We ran rev-vdW-DF2 on the (110) face of Rh2WTi (space group P4/mmm) (film thickness 7.9 Å) and found that its vacuum work function is 4.50 eV.
We ran DFT-LDA on the (111) face of Sn2Au (space group Fm-3m) (film thickness 3.8 Å) and found that its vacuum work function is 4.43 eV.
We ran DFT (PBE) on the (110) surface of LuAu2In (space group Fm-3m) (9.8 Å film) and found that its vacuum work function is 4.11 eV.
We ran DFT-LDA on the (101) surface of theta-Al2Cu (space group I4/mcm) (3.8 Å film) and found that its vacuum work function is 4.64 eV.
When the (100) face of ZrSiS (space group P4/nmm) (film thickness 12.4 Å) is calculated with DFT (PBE), the vacuum work function is 4.48 eV.
When Ge (diamond, Fd-3m) is measured, the work function is 5 eV. When the (10-11) surface of Ge (space group P63/mmc) (9.3 Å film) is calculated with SCAN, the vacuum work function is 4.48 eV.
We ran r²SCAN+D4 on the (110) face of Mg2BaN2 (space group P2/m) (film thickness 8.0 Å) (remark: doubtful: the cells may differ in a second way, such as a distortion that only some of them made, so their differences needn't come from the stated change) and found that its vacuum work function is 2.61 eV.
We ran HSE06 hybrid DFT on the (100) face of NiRuSi2 (space group Pmn21) (film thickness 7.5 Å) and found that its vacuum work function is 4.68 eV.
When the (110) face of Al2CuRu (space group Cmme) (film thickness 8.7 Å) is calculated with DFT-LDA, the vacuum work function is 4.88 eV.
When the (010) face of Hf2CN (space group C2/m) (film thickness 6.5 Å) is calculated with rev-vdW-DF2, the vacuum work function is 3.64 eV.
In experiments on Ca2N (R-3m), the work function is 3.5 eV (photoemission). When the (11-20) face of Ca2N (space group R-3m) (film thickness 3.6 Å) is calculated with DFT (PBEsol), the vacuum work function is 2.06 eV.
We ran DFT-LDA on a 2D form of MgSiTe3 (space group R3m) (number of layers: 2) (remark: doubtful) and found that its vacuum work function is 5.09 eV.
When the (0001) face of Ti3Pb (space group P63/mmc) (film thickness 7.0 Å) is calculated with DFT (PBE), the vacuum work function is 4.17 eV.
When the (11-20) face of InBNSb (space group R3m) (film thickness 7.2 Å) is calculated with DFT-LDA, the vacuum work function is 4.59 eV.
Experiment gives the (001) surface of Ta (Im-3m) a work function of 4.15 eV (single crystal, (001) face). When the (001) face of bcc Ta (film thickness 11.5 Å) is calculated with rVV10, the vacuum work function is 4.16 eV.
We ran DFT (PBEsol) on the (110) face of SnAuLi2 (space group F-43m) (film thickness 4.6 Å) and found that its vacuum work function is 3.89 eV.
We ran DFT (PBEsol) on the (10-10) face of hexagonal Ni2P (film thickness 10.1 Å) and found that its vacuum work function is 5.05 eV.
When the (100) face of PdPtSi2 (space group Pmn21) (film thickness 7.1 Å) is calculated with DFT (PBEsol), the vacuum work function is 4.88 eV.
When the (11-20) surface of RuCuAl4 (space group R-3m) (6.2 Å film) is calculated with DFT (PBE), the vacuum work function is 4.33 eV.
When the (100) surface of BaNi2P2 (space group I4/mmm) (5.9 Å film) is calculated with DFT-LDA, the vacuum work function is 3.56 eV.
We ran r2SCAN meta-GGA on the (110) face of IrO2 (space group P42/mnm) (film thickness 6.4 Å) and found that its vacuum work function is 5.99 eV.
When the (11-20) face of NbTaN2 (space group P-6m2) (film thickness 6.0 Å) is calculated with DFT (PBE), the vacuum work function is 3.91 eV.
When a 2D form of Al2CuS4 (space group R3m) (layer number N = 1) is calculated with vdW-DF-cx (remark: doubtful), the vacuum work function is 6.91 eV.
When a (010)-oriented film of RhSi (approximately 9 Å thick, with Ir on the outermost Rh sites) is calculated with r2SCAN meta-GGA, the vacuum work function is 4.77 eV.
We ran DFT (PBEsol) on the (100) face of NiRhAs (space group P4/nmm) (film thickness 7.1 Å) and found that its vacuum work function is 4.88 eV.
When the (11-20) face of PbGaIr2 (space group P-6m2) (film thickness 7.9 Å) is calculated with DFT (PBE), the vacuum work function is 4.76 eV.
When the (100) surface of La2Ni2In (space group P4/mbm) (7.5 Å film) is calculated with r2SCAN meta-GGA, the vacuum work function is 2.55 eV.
We ran DFT (PBEsol) on the (001) face of Sn2Ni3Sb2 (space group C2/m) (film thickness 15.3 Å) and found that its vacuum work function is 4.47 eV.
We ran DFT (PBE) on a 2D form of TaHfSe2Te2 (space group Pm) (number of layers: 2) (remark: doubtful) and found that its vacuum work function is 4.28 eV.
When the (11-20) face of Mn2CaP2 (space group P-3m1) (film thickness 5.6 Å) is calculated with DFT (PBEsol), the vacuum work function is 3.53 eV.
When the (110) face of AlNiRuTi (space group P4mm) (film thickness 4.3 Å) is calculated with DFT-LDA, the vacuum work function is 4.78 eV.
We ran DFT (PBE) on the (11-20) face of NbTaCN (space group R3m) (film thickness 9.4 Å) and found that its vacuum work function is 3.89 eV.